Calculated properties

[PET-OMat-S (machine-learned potential)] Gd2Ag2In (P4/mbm): volume = 25.2 Å³ per atom
[PBEsol] CdHg4Se2Te3 (C2/m), at 6 GPa: volume = 23.5 Å³ per atom
[PBEsol] Cr3Se4 (#2), biaxially strained by +3% in the (001) plane: volume = 18.4 Å³ per atom
[r2SCAN+rVV10] Pd7Pb (#225): volume = 15.7 Å³ per atom
[PET-MAD-S 1.6 (machine-learned potential)] InAlB2P4 (#156), biaxially strained by -1.5% in the (0001) plane: volume = 16.5 Å³ per atom
[r2SCAN] ZrS (#129), biaxially strained by +3% in the (110) plane: volume = 18.9 Å³ per atom [experiment: unstrained ZrS (P4/nmm): volume 19.88 Å³/atom (diffraction)]
[r2SCAN] TiV2Mn (#225) (remark: doubtful: a missing or small moment may come from starting with too little spin, or none): volume = 13.0 Å³ per atom
[r2SCAN] Ir5Pt (#65): volume = 14.5 Å³ per atom
[r2SCAN] D022 NbAl3, biaxially strained by +2% in the (110) plane: volume = 16.3 Å³ per atom
[r2SCAN] NaCl-type SnAs: volume = 23.7 Å³ per atom
[r2SCAN] RhNi2Cu5 (#12): volume = 11.5 Å³ per atom
[r2SCAN-L] Ta3Si5Ge (#5): volume = 14.8 Å³ per atom
[PBEsol] BaAl2ZrO6 (#123), P = 20 GPa: volume = 9.6 Å³ per atom
[r2SCAN+D3(BJ)] C10H10Fe (P21/c), at 3 GPa: volume = 7.6 Å³ per atom
[HSE12s] BaNbS3 (#221), biaxially strained by +1.5% in the (001) plane: volume = 23.2 Å³ per atom
[r2SCAN] Ir3CuAl3 (#160), biaxially strained by -3.6% in the (10-10) plane: volume = 13.4 Å³ per atom
[PBEsol] In3GaTe2S2 (#22), P = 4.5 GPa (remark: doubtful: the k-mesh, or the interpolation on it, may be too coarse): volume = 23.3 Å³ per atom
[PBEsol] ZnGeO3 (#167): volume = 9.5 Å³ per atom
[vdW-DF3-opt2] CdZn5S5Se (#156): volume = 21.0 Å³ per atom
[PBEsol] YbFeIn5 (P4/mmm) (remark: not the ground state): volume = 21.8 Å³ per atom
[r2SCAN] Pb2LaTaO6 (#148): volume = 15.6 Å³ per atom
[HSE06] Ru2As2TeSe (#2), P = 2 GPa: volume = 18.2 Å³ per atom
[PBEsol] Na2InBiI6 (#146), biaxially strained by -0.5% in the (0001) plane: volume = 40.3 Å³ per atom
[GFN1-xTB (tight binding)] AlGa3O6 (#146), biaxially strained by +1% in the (0001) plane: volume = 10.5 Å³ per atom
[PBEsol] Co2NiAg3 (#156), biaxially strained by +1% in the (0001) plane: volume = 13.9 Å³ per atom
[r2SCAN] Cs2PbF2I4 (I4/mmm): volume = 41.7 Å³ per atom
[PBEsol] In5AlP6 (#6): volume = 24.5 Å³ per atom
[SevenNet-l3i5 (machine-learned potential)] Ni2GaSnAl (Cm): volume = 15.4 Å³ per atom
[PET-OMat-S (machine-learned potential)] chalcopyrite MgSiP2: volume = 21.2 Å³ per atom [experiment: volume 20.65 Å³/atom (diffraction)]
[PET-OMat-S (machine-learned potential)] InGaS2Se (Cm): volume = 26.3 Å³ per atom
[PBEsol] KAg2AsO4 (#23): volume = 15.2 Å³ per atom [experiment: KAg2AsO4 (I-42m): volume 15.42 Å³/atom (293 K, diffraction)]
[PBEsol] CaCuO2 (Cmmm), -3% biaxial strain in the (010) plane: volume = 11.0 Å³ per atom